formula & symmetry & case & theory & remark & result & experiment \\
\hline
Rb3AlC8Cl6 & P1 & - & r²SCAN+rVV10 & - & V/N 21.7 Å^3/atom & - \\
La2Si2Te & P-6m2 & - & DFT (r2SCAN) & - & computed band gap 0.00 eV & - \\
YMoO4 & I41/a & - & DFT (r2SCAN) & - & maximum local magnetic moment 0.44 μB; magnetisation μ_0M 0.00 T; energy of the lowest non-ferromagnetic order relative to the ferromagnetic state -2 meV per magnetic atom & - \\
sodium iron oxide Na4Fe5O10 & P1 & - & r²SCAN+U & - & E_form -1.71 eV per atom & - \\
Ti3Fe3SiAs2 & P-62m & - & DFT (r2SCAN) & - & maximum local magnetic moment 2.12 μB; magnetisation μ_0M 0.18 T; magnitude of the spin polarisation P at the Fermi energy 5 %; energy of the lowest non-ferromagnetic order relative to the ferromagnetic state -75 meV per magnetic atom & - \\
U3WO9(OH)3 & R3 & - & r²SCAN+U & - & magnetization M 0.00 Bohr magnetons per atom & - \\
sodium iron arsenide NaFeAs & P4/nmm & transition: Néel & r²SCAN linear response & - & Weiss temperature from linear-response exchange parameters -681 K; energy width of the spin-wave dispersion from a linear-response (LR) calculation 278 meV; spin-wave velocity v_sw from linear-response theory 82.7 km s⁻¹ & - \\
lanthanum nickel hydride La2NiH6 & P3m1 & - & DD-r²SCANH with spin-orbit coupling & - & computed band gap 1.63 eV & - \\
potassium copper tantalum sulfide K2CuTaS4 & Fddd & - & DFT (r2SCAN) & - & computed min. direct gap 2.70 eV & - \\
intermetallic GdYFe4 & R-3m & - & DFT (r2SCAN) & - & maximum local magnetic moment 7.61 μB; magnetisation μ_0M 0.04 T; magnitude of the spin polarisation P at the Fermi energy 69 %; energy of the lowest non-ferromagnetic order relative to the ferromagnetic state -102 meV per magnetic atom & - \\
intermetallic LiNdBi6 & Fm-3m & - & DFT (r2SCAN) & - & E_form -0.28 eV per atom & - \\
lutetium manganese oxide Lu2Mn2O7 & Fd-3m & - & r²SCAN+U & the magnetic order is undecided & magnetization M 0.55 Bohr magnetons per atom & saturation moment per atom = 0.4727 μB (powder, 5 K, magnetization versus field) \\